r²SCAN gives a neutral missing Se atom (v_Se) in MnNiO8Se2 (space group No. 164) (vs. pure elements, 36 atoms/cell) (remark: not the ground state; doubtful) an E_f of 7.8 eV.
r²SCAN predicts that the (001) facet of Ge2NiSr (space group No. 63) (slab thickness = 6.3 Å) has a calculated band gap of 0.0 eV.
optB88-vdW gives a neutral missing Zn atom (v_Zn) (6-fold site) in MgO6WZn2 (space group No. 146) (vs. pure elements, 40 atoms/cell) (remark: doubtful: it includes the strain energy of another functional's geometry) an E_f of 5.1 eV.
EAM (force field) predicts that Fe3Co2PtNi6 (space group P3m1) has a C44 of 51.24 GPa and a polycrystalline Poisson's ratio ν (Hill average) of 0.340.
PBEsol gives the (11-20) facet of CoPdPt2 (space group No. 166) (slab thickness = 5.4 Å) a work function φ of 5.2 eV.
r²SCAN predicts that the (11-20) surface of Sc2PAs (space group P63/mmc) (9.4 Å film) has a work function φ of 4.3 eV.
MACE-MPA-0 (machine-learned potential) gives a W atom occupying a Mo lattice site (W_Mo) in MoNb2Ru (space group No. 225) (site fraction 1/8) a substitution energy E_sub of 0.3 eV.
In the lab, CdK6Te4 (P63mc) shows a band gap of 2.51 eV (powder, optical). N12-SX gives CdK6Te4 (space group No. 186) a calculated largest spacing between adjacent energy levels near the Fermi level of 2.488 eV and a calculated occupied-unoccupied gap of 2.488 eV.
r²SCAN predicts that the (10-10) facet of Au2U (space group No. 191) (slab thickness = 16.6 Å) (remark: not the ground state; doubtful: it includes the strain energy of another functional's geometry) has a surface formation energy of 1.3 J m⁻².
HSE06 gives a neutral missing Se atom (v_Se) (4-fold site) in CsGaSe2 (space group No. 5) (periodic cell with 32 atoms) a calculated largest spacing between adjacent energy levels near the Fermi level of 2.631 eV and a calculated occupied-unoccupied gap of 2.631 eV.
PET-OMat-S (machine-learned potential) gives a neutral missing As atom (v_As) (site 4 of 7) in ordered GaAs0.875Sb0.125 (space group No. 156) (vs. pure elements, 48 atoms/cell) an E_f of 2.9 eV.
mBEEF gives BaLi3Nb4O12 (space group No. 204) a N(E) within ~0.4 eV of E_F of 0.143 states/eV per atom.